According to HSE06 hybrid DFT, CuV2O6 (P-1) has a clamped-ion dielectric permittivity ε(∞) of 4.48, an index of refraction (n) of 2.12, a double refraction of 0.151, a normal-incidence reflectivity from ε∞ of 0.129 and an electronic polarizability of 14.2 Å³ per formula unit.
At the HSE06 hybrid DFT level, SrAl2Te2Se2 (Cccm, orthorhombic) shows a clamped-ion dielectric permittivity ε(∞) of 5.63, an index of refraction (n) of 2.37, a double refraction of 0.304, a normal-incidence reflectivity from ε∞ of 0.166 and an electronic polarizability of 30.5 Å³ per formula unit.
According to HSE06 hybrid DFT, SrAsS3 (P21/c, monoclinic) has a clamped-ion dielectric permittivity ε(∞) of 4.91, an index of refraction (n) of 2.22, a double refraction of 0.042, a normal-incidence reflectivity from ε∞ of 0.143 and an electronic polarizability of 16.8 Å³ per formula unit.
According to r2SCAN meta-GGA, Li3Al(BO3)2 (P-1, triclinic) has a clamped-ion dielectric permittivity ε(∞) of 2.53, an ionic part of the relative permittivity of 3.44, an index of refraction (n) of 1.59, a double refraction of 0.058, a normal-incidence reflectivity from ε∞ of 0.052 and an electronic polarizability of 9.20 Å³ per formula unit.
At the r2SCAN meta-GGA level, WO3 (P-421m, tetragonal) (remark: has imaginary modes) shows a clamped-ion dielectric permittivity ε(∞) of 5.17, an index of refraction (n) of 2.27, a double refraction of 0.195, a normal-incidence reflectivity from ε∞ of 0.151, an electronic polarizability of 7.74 Å³ per formula unit and a maximum polar-mode LO frequency ωLO of 1060 1/cm. Measurements on WO3 (P21/c) find an electronic permittivity of 5 (300 K), a refractive index of 2.5 (single crystal, 298 K, mean of principal indices, modified Chaulnes method) and a size of the birefringence of 0.42 (single crystal, 298 K, maximum birefringence, modified Chaulnes method).
According to HSE06 hybrid DFT, Rb3FeF6 (Fm-3m, cubic) has a clamped-ion dielectric permittivity ε(∞) of 2.07, an index of refraction (n) of 1.44, a double refraction of 0.000, a normal-incidence reflectivity from ε∞ of 0.032 and an electronic polarizability of 11.8 Å³ per formula unit.
According to HSE06 hybrid DFT, CaGeSeO6 (P312) has a clamped-ion dielectric permittivity ε(∞) of 3.26, an index of refraction (n) of 1.81, a double refraction of 0.165, a normal-incidence reflectivity from ε∞ of 0.082 and an electronic polarizability of 10.7 Å³ per formula unit.
At the HSE06 hybrid DFT level, Ca4Zn3F14 (P-62m, hexagonal) shows a clamped-ion dielectric permittivity ε(∞) of 2.28, an index of refraction (n) of 1.51, a double refraction of 0.007, a normal-incidence reflectivity from ε∞ of 0.041 and an electronic polarizability of 17.8 Å³ per formula unit.
According to r2SCAN and r2SCAN+rVV10, Ba2Ca2BiSbO (I4mm, tetragonal) has a clamped-ion dielectric permittivity ε(∞) of 8.45, an ionic part of the relative permittivity of 12.1, an index of refraction (n) of 2.91, a double refraction of 0.315, a normal-incidence reflectivity from ε∞ of 0.238 and an electronic polarizability of 36.3 Å³ per formula unit.
According to HSE06 hybrid DFT, FePtSbO6 (P-31c, trigonal) has a clamped-ion dielectric permittivity ε(∞) of 5.74, an index of refraction (n) of 2.40, a double refraction of 0.215, a normal-incidence reflectivity from ε∞ of 0.169 and an electronic polarizability of 14.5 Å³ per formula unit.
At the HSE06 hybrid DFT level, Eu2BN2I (P21/m, monoclinic) shows a clamped-ion dielectric permittivity ε(∞) of 4.29, an index of refraction (n) of 2.07, a double refraction of 0.040, a normal-incidence reflectivity from ε∞ of 0.122 and an electronic polarizability of 17.1 Å³ per formula unit.
At the HSE06 hybrid DFT level, cubic antiperovskite Mg3AsN shows a clamped-ion dielectric permittivity ε(∞) of 8.61, an index of refraction (n) of 2.93, a double refraction of 0.000, a normal-incidence reflectivity from ε∞ of 0.242 and an electronic polarizability of 12.7 Å³ per formula unit.
According to r2SCAN+U, IrV3O9 (C2/c, monoclinic) has a clamped-ion dielectric permittivity ε(∞) of 7.47, an ionic part of the relative permittivity of 4.11, an index of refraction (n) of 2.73, a double refraction of 0.141, a normal-incidence reflectivity from ε∞ of 0.215 and an electronic polarizability of 32.6 Å³ per formula unit.
At the HSE06 hybrid DFT level, KCaBe2(BO3)2F (P-31c, trigonal) shows a clamped-ion dielectric permittivity ε(∞) of 2.51, an index of refraction (n) of 1.58, a double refraction of 0.074, a normal-incidence reflectivity from ε∞ of 0.051 and an electronic polarizability of 11.2 Å³ per formula unit.
According to HSE06 hybrid DFT, NiFeTa4O12 (Cmmm) has a clamped-ion dielectric permittivity ε(∞) of 4.84, an index of refraction (n) of 2.20, a double refraction of 0.111, a normal-incidence reflectivity from ε∞ of 0.141 and an electronic polarizability of 27.7 Å³ per formula unit.
At the r2SCAN and r2SCAN+rVV10 level, Ba5As4 (Cmce, orthorhombic) shows a clamped-ion dielectric permittivity ε(∞) of 8.88, an ionic part of the relative permittivity of 11.9, an index of refraction (n) of 2.98, a double refraction of 0.053, a normal-incidence reflectivity from ε∞ of 0.247 and an electronic polarizability of 53.6 Å³ per formula unit.
According to r2SCAN and r2SCAN+rVV10, Ag2HgGeTe3S (Cm, monoclinic) has a clamped-ion dielectric permittivity ε(∞) of 12.0, an ionic part of the relative permittivity of 4.37, an index of refraction (n) of 3.47, a double refraction of 0.661, a normal-incidence reflectivity from ε∞ of 0.305 and an electronic polarizability of 43.5 Å³ per formula unit.
At the HSE06 hybrid DFT level, Sm3Sb5O12 (I-43m) shows a clamped-ion dielectric permittivity ε(∞) of 4.38, an index of refraction (n) of 2.09, a double refraction of 0.000, a normal-incidence reflectivity from ε∞ of 0.125 and an electronic polarizability of 41.4 Å³ per formula unit.
According to HSE06 hybrid DFT, CaAg2O4 (I41/a, tetragonal) has a clamped-ion dielectric permittivity ε(∞) of 6.67, an index of refraction (n) of 2.58, a double refraction of 0.494, a normal-incidence reflectivity from ε∞ of 0.195 and an electronic polarizability of 13.8 Å³ per formula unit.
According to r2SCAN meta-GGA, Rh2O3(II)-type Al2O3 has a clamped-ion dielectric permittivity ε(∞) of 3.18, an ionic part of the relative permittivity of 8.43, an index of refraction (n) of 1.78, a double refraction of 0.003, a normal-incidence reflectivity from ε∞ of 0.079 and an electronic polarizability of 4.18 Å³ per formula unit. Experimentally, Al2O3 (corundum, R-3c) has a size of the birefringence of 0.008 (ruby and sapphire varieties). Experimentally, Al2O3 (phase not stated) has an electronic permittivity of 3.1. Experimentally, Al2O3 (ruby, R-3c) has a refractive index of 1.77 (ruby).
At the r2SCAN meta-GGA level, h-TbInO3 shows a clamped-ion dielectric permittivity ε(∞) of 4.10, an ionic part of the relative permittivity of 8.49, an index of refraction (n) of 2.03, a double refraction of 0.028, a normal-incidence reflectivity from ε∞ of 0.115 and an electronic polarizability of 8.57 Å³ per formula unit.
At the r2SCAN and r2SCAN+rVV10 level, Y2In2SeS3 (P3m1) shows a clamped-ion dielectric permittivity ε(∞) of 7.92, an ionic part of the relative permittivity of 25.7, an index of refraction (n) of 2.82, a double refraction of 0.145, a normal-incidence reflectivity from ε∞ of 0.226 and an electronic polarizability of 34.5 Å³ per formula unit.
At the HSE06 hybrid DFT level, K2PtF6 (P-3m1) shows a clamped-ion dielectric permittivity ε(∞) of 2.29, an index of refraction (n) of 1.51, a double refraction of 0.040, a normal-incidence reflectivity from ε∞ of 0.042 and an electronic polarizability of 9.48 Å³ per formula unit. Measurements on it find a refractive index of 1.528 (powder, at 589 nm, in the basal plane, grain immersion in white light).
According to r2SCAN meta-GGA, CaYCuS3 (Cmcm, orthorhombic) has a clamped-ion dielectric permittivity ε(∞) of 6.27, an ionic part of the relative permittivity of 9.25, an index of refraction (n) of 2.50, a double refraction of 0.161, a normal-incidence reflectivity from ε∞ of 0.184 and an electronic polarizability of 18.8 Å³ per formula unit.
According to r2SCAN and HSE06, Gd2ZnO4 (C2/m, monoclinic) has a clamped-ion dielectric permittivity ε(∞) of 3.69, an ionic part of the relative permittivity of 15.6, an index of refraction (n) of 1.92, a double refraction of 0.050, a normal-incidence reflectivity from ε∞ of 0.100 and an electronic polarizability of 11.6 Å³ per formula unit.
According to PBEsol+U, CuNiRhF6 (P42nm, tetragonal) has a clamped-ion dielectric permittivity ε(∞) of 3.79, an ionic part of the relative permittivity of 3.12, an index of refraction (n) of 1.95, a double refraction of 0.006, a normal-incidence reflectivity from ε∞ of 0.103 and an electronic polarizability of 12.4 Å³ per formula unit.
At the HSE06 hybrid DFT level, yttrium iron garnet (Y3Fe5O12) shows a clamped-ion dielectric permittivity ε(∞) of 4.60, an index of refraction (n) of 2.15, a double refraction of 0.000, a normal-incidence reflectivity from ε∞ of 0.133 and an electronic polarizability of 31.0 Å³ per formula unit. When it is measured, the electronic permittivity is 4.84 (garnet) and the refractive index is 2.22 (single crystal, at 1153 nm).
At the HSE06 hybrid DFT level, Zn3Mn9O16 (P-4m2, tetragonal) shows a clamped-ion dielectric permittivity ε(∞) of 4.58, an index of refraction (n) of 2.14, a double refraction of 0.261, a normal-incidence reflectivity from ε∞ of 0.132 and an electronic polarizability of 39.9 Å³ per formula unit.
At the r2SCAN and r2SCAN+rVV10 level, TlErSe2 (R-3m, rhombohedral) shows a clamped-ion dielectric permittivity ε(∞) of 7.45, an ionic part of the relative permittivity of 13.5, an index of refraction (n) of 2.73, a double refraction of 0.145, a normal-incidence reflectivity from ε∞ of 0.215 and an electronic polarizability of 18.2 Å³ per formula unit.
According to HSE06 hybrid DFT, LaAgP2Se6 (P-31c, trigonal) has a clamped-ion dielectric permittivity ε(∞) of 6.09, an index of refraction (n) of 2.47, a double refraction of 0.399, a normal-incidence reflectivity from ε∞ of 0.179 and an electronic polarizability of 40.7 Å³ per formula unit.
According to r2SCAN+U and HSE06, Hg2Ni2OF6 (Fd-3m) has a clamped-ion dielectric permittivity ε(∞) of 3.22, an ionic part of the relative permittivity of 5.10, an index of refraction (n) of 1.79, a double refraction of 0.000, a normal-incidence reflectivity from ε∞ of 0.081 and an electronic polarizability of 14.1 Å³ per formula unit.
According to r2SCAN meta-GGA, CaGeS2 (Pmc21) has a clamped-ion dielectric permittivity ε(∞) of 9.62, an ionic part of the relative permittivity of 19.1, an index of refraction (n) of 3.10, a double refraction of 0.748, a normal-incidence reflectivity from ε∞ of 0.263 and an electronic polarizability of 15.0 Å³ per formula unit.